First-principles data

formula  space group  theory  remark  magnetic moment per atom [μB/atom]  experiment
CePd2As2  P4/nmm, #129  GGA-PBE  -  0.00  CePd2As2 (tetragonal ThCr2Si2-type, I4/mmm): saturation moment per atom 0.4 μB (single crystal, in a saturating field, 2 K, isothermal magnetisation)
Li2SrAs2  C2/m, #12  HSEsol  -  0.00  -
ZrRhBi  F-43m  r²SCAN  -  0.00  -
K2CoPdF6  R-3  r2SCAN+U  -  0.10  -
AgCuF3  P-1  r²SCAN  -  0.00  -
Yb2NiPb  Amm2, #38  GGA-PBE  -  0.00  -
La2SbI2  P-3m1, #164  vdW-DF-cx  -  0.00  -
S2O3Cl4  P1  rev-vdW-DF2  -  0.00  -
GdAg2Cd4  I4/mmm, #139  r²SCAN  -  0.00  -
K3Mg4Se4Br3  Pmc21, #26  r²SCAN  -  0.00  -
Na4OI2  I4/mmm, #139  HSE  -  0.00  -
Gd4Zr3O12  P-1, #2  r²SCAN  -  0.00  -
Cs2MgSn4  F-43m, #216  r²SCAN  -  0.00  -
SrPd2Zn  R-3m, #166  r²SCAN  -  0.00  -
w-BN  -  r²SCAN  -  0.00  -
CsCa2Au2  I4/mmm, #139  GGA-PBE  -  0.00  -
La2Pa4O13  C2/m, #12  r²SCAN  -  0.00  -
TlRu(SO4)2  R-3, #148  r²SCAN  the magnetic order is undecided  0.00  -
Cr7B10  Cmmm, #65  r²SCAN  -  0.01  -
SrRh2As2  P3221, #154  r²SCAN  -  0.00  -
YCI  C2/m, #12  r2SCAN+rVV10  -  0.00  -
NaAg3Te  P-3  r2SCAN+rVV10  -  0.00  -
K35F39  I4/mmm, #139  r2SCAN+rVV10  -  0.00  -
CsFeTiO4  Pna21  r2SCAN+U  -  0.00  -